Computed values

AuAg (R-3m), (11-20) surface, 8.6 Å film
functional: vdW-DF
calculated band gap: 0.0 eV

ordered Mg0.75Zn0.25O (Pm-3m, no. 221)
functional: DFT (PBE)
calculated band gap: 2.1 eV

3R-MoSSe (R3m)
functional: rev-vdW-DF2
calculated band gap: 0.6 eV
experiment: MoSSe (P3m1): optical gap = 1.78 eV (film, 1 layer, 0 K, photoluminescence of the neutral exciton)

iron nickel boride (FeNiB2) (P2_1/m, no. 11), (0 1 0) face, 6.0-Å-thick slab
functional: rev-vdW-DF2
remark: doubtful
calculated band gap: 0.0 eV

AgPtGa8 (C222)
functional: r2SCAN meta-GGA
remark: doubtful
calculated band gap: 0.0 eV

BiSbI6 (R3), sheet, 3 layers
functional: PBE+D3
calculated band gap: 2.2 eV

S (sulfur) (P3_121, no. 152)
functional: DFT-LDA
calculated band gap: 1.3 eV
experiment: S (Fddd): band gap = 2.5 eV

stishovite (silica) (P4_2/mnm, no. 136), (1 0 0) face, 12.7-Å-thick slab
functional: HSE06@PBE
calculated band gap: 6.5 eV
experiment: bulk SiO2 (P42/mnm): optical gap = 8.75 eV (single crystal, 290 K, optical absorption threshold)